First-principles data

[rVV10] SnBiSbTe4 (space group R3m), sheet, 2 layers (remark: doubtful): VBM depth below vacuum = 4.99 eV
[PBE+D3] CdI2-type MgI2 (space group P-3m1), 2D form, 2 ML: VBM depth below vacuum = 6.38 eV
[r²SCAN] rhombohedral Al4P2AsSb (space group R3m), (11-20)-oriented surface, 4.1 Å thin film: VBM depth below vacuum = 5.89 eV
[PBEsol] trigonal ScGaN2 (space group P3m1), (11-20)-oriented surface, 10.2 Å thin film: VBM depth below vacuum = 4.16 eV
[rVV10] rhombohedral PbBr2 (space group R-3m), 2D form, 1 monolayer: VBM depth below vacuum = 7.13 eV
[optB86b-vdW] Ag2O, (111) film, about 8 Å thick, with S for the outermost O: VBM depth below vacuum = 5.48 eV
[PBEsol] trigonal K2TiF6 (space group P-3m1), (10-10)-oriented surface, 9.9 Å thin film: VBM depth below vacuum = 7.46 eV
[HSE06@PBE] CaGaGeH (space group P3m1), (11-20) surface, 8.3 Å film: VBM depth below vacuum = 4.30 eV
[r²SCAN] α-cristobalite-like CO2, (100)-oriented surface, 4.0 Å thin film: VBM depth below vacuum = 8.32 eV
[HSE06@PBE] WMoS2Se2 (space group Cm), sheet, 2 layers (remark: doubtful): VBM depth below vacuum = 5.35 eV
[PBEsol+D3(BJ)] tetragonal Bi2O2Te (space group I4/mmm), (101)-oriented surface, 11.4 Å thin film: VBM depth below vacuum = 3.87 eV
[PBE0@PBE] alpha-quartz SiO2 (space group P3_121), (0001)-oriented surface, 12.9 Å thin film: VBM depth below vacuum = 10.17 eV; vs observed: SiO2 (amorphous): ionisation energy = 9.4 eV
[LDA] 4H-SnS2, 2D form, 2 ML: VBM depth below vacuum = 6.87 eV; vs observed: SnS2 (P-3m1): ionisation energy = 6.44 eV (single crystal, 300 K, slight surface contamination, possible band bending, XPS)
[HSE06] monoclinic Sc2O3 (space group C2/m), (100)-oriented surface, 5.6 Å thin film: VBM depth below vacuum = 7.33 eV
[LAK] orthorhombic MgSiN2, (010)-oriented surface, 13.0 Å thin film: VBM depth below vacuum = 5.73 eV
[PBEsol] CdSe, (10-10) surface slab, slab thickness of about 11 Å: VBM depth below vacuum = 5.66 eV
[revPBE] trigonal MgCdZn2S4 (space group P3m1), (11-20)-oriented surface, 5.9 Å thin film: VBM depth below vacuum = 6.04 eV
[PBEsol] orthorhombic GeTe (space group Pnma), (001)-oriented surface, 8.5 Å thin film: VBM depth below vacuum = 4.68 eV
[PBE+U] tetragonal zircon BiVO4, (110)-oriented surface, 7.8 Å thin film: VBM depth below vacuum = 7.36 eV
[HSE06@PBE] orthorhombic MgZnF4 (space group Cmmm), (010)-oriented surface, 13.5 Å thin film: VBM depth below vacuum = 10.20 eV
[PBE] AgO4I (space group I-42m), (110) surface, 14.7 Å film: VBM depth below vacuum = 6.76 eV
[PBE] rhombohedral NaBiF4 (space group R-3m), (11-20)-oriented surface, 4.0 Å thin film: VBM depth below vacuum = 6.73 eV
[revPBE] cubic TiPtSi (space group F-43m), (110)-oriented surface, 10.4 Å thin film: VBM depth below vacuum = 4.06 eV
[HSE06@PBE] β-GaSe, 2D form, 1 monolayer: VBM depth below vacuum = 6.29 eV; vs observed: GaSe (P-6m2): ionisation energy = 5.4 eV (ultraviolet photoemission in ultrahigh vacuum)